Computed values

crystal, space group, system, theory, calculated smallest direct gap [eV], experiment
Ga2TeSe, P-6m2, -, r²SCAN+D3(BJ), 0.534, "GaTe0.5Se0.5 (alloy, monoclinic, C2/m): band gap = 1.8 eV (nanostructure, photoluminescence)"
CuAsPCl, P3m1, -, r²SCAN+D3(BJ), 0.831, -
w-AlN, -, -1.5% uniaxial strain along [11-20], GGA-PBE, 4.161, "unstrained AlN (wurtzite, P63mc): band gap = 6.2 eV (300 K, direct)"
HfZrGe2O8, No. 3, -0.5% biaxial strain in the (100) plane, WC, 3.643, -
4H-SiC, -, +1% uniaxial strain along [0001], HSE06@PBE, 4.368, "unstrained SiC (cubic, F-43m): smallest direct gap = 6.0 eV (300 K)"
6H-GeC, -, started as P63mc, r²SCAN, 3.588, -
GaAlAs2, P-4m2, -, DFT-LDA, 0.927, -
Ga5AlAs6, No. 156, -1.2% biaxial strain in the (0001) plane, GLLB-SC, 1.321, -
CuAu-ordered InGaP2, No. 115, -, HSE06@PBE, 1.484, "InGaP2 (alloy, F-43m): band gap = 1.9 eV (295 K)"
Ba2TiSnO6, No. 123, +4.5% biaxial strain in the (001) plane, HSE, 2.717, -
InB7N8, No. 38, at 2 GPa, rev-vdW-DF2, 0.959, -
GeO2, No. 9, "+1.5% biaxial strain in the (001) plane, other dimensions held", GGA-PBE, 3.286, "unstrained GeO2 (rutile, P42/mnm): band gap = 4.68 eV"